{"compound": "CuPt-ordered InP0.5As0.5", "space_group": "R3m, #160", "system": "(11-20) surface plane, 8.5 Å film", "method": "DFT-PBE", "remark": "doubtful: it includes the strain energy of another functional's geometry", "surface energy σ [J/m2]": 0.5}
{"compound": "GaP", "system": "(110) surface plane, 17.5 Å film", "method": "DFT-r2SCAN", "surface energy σ [J/m2]": 0.9, "experimental value": "surface energy = 1.9 J/m² (zinc-blende, (110) face)"}
{"compound": "ordered Hf0.5Zr0.5O2", "space_group": "Pmmn, #59", "system": "(100) surface plane, 3.6 Å film", "method": "HSE06@PBE", "electron affinity [eV]": 1.9}
{"compound": "vacancy-ordered double perovskite Rb2PtBr6", "space_group": "Fm-3m, #225", "system": "V(Pt)⁰, 36-atom cell", "method": "DFT-PBE", "calculated largest energy gap near the Fermi level [eV]": 0.999, "calculated HOMO-LUMO gap [eV]": 0.000}
{"compound": "rock-salt CsF", "space_group": "Fm-3m", "method": "RPBE", "average volume per atom [Å³ per atom]": 30, "experimental value": "volume = 27.11 Å³/atom (diffraction)"}
{"compound": "layered hexagonal AlN", "space_group": "P63/mmc", "system": "neutral Al vacancy, 48-atom cell, Al-rich", "method": "PET-OMat-S (machine-learned potential)", "ΔEf [eV]": 8.2}
{"compound": "beta-Si3N4", "space_group": "P63/m", "system": "(0001) surface, 4.4 Å film", "method": "PBE+D3(BJ)", "calculated smallest direct gap [eV]": 1.414, "experimental value": "bulk Si3N4 (c (cubic), Fd-3m): band gap = 4.8 eV"}
{"compound": "L12 NbCo3", "system": "V(Nb)⁰, 32-atom cell", "method": "DFT-PBE", "electronic DOS in a window of about ±0.4 eV centered on the Fermi energy [states/eV per atom]": 1.033, "spin polarization near the Fermi level [%]": -45.66, "total magnetic moment per cell [μ_B]": 17.37, "maximum atom-resolved spin moment [μ_B]": 1.090}
{"compound": "Mg3AsP", "space_group": "Cmme, #67", "method": "SevenNet-0 (machine-learned potential)", "remark": "doubtful: the cell and its end members may not have kept one structure", "Mg3P2–Mg3As2 mixing energy (Pn-3m endmembers as reference) [meV atom⁻¹]": -6.730}
{"compound": "SnHf3O8", "space_group": "Immm, #71", "method": "DFT-r2SCAN", "electron band mass [m0]": 0.54}
{"compound": "Fe3Co4In", "space_group": "Pmmm", "method": "DFT-PBE", "remark": "doubtful: it includes the strain energy of another functional's geometry", "E_form [eV per atom]": 0.1}
{"compound": "Hf2ZrS3Se3", "space_group": "Cm, #8", "method": "DFT (LDA)", "orientationally averaged effective hole mass (harmonic average) [m0]": 0.248}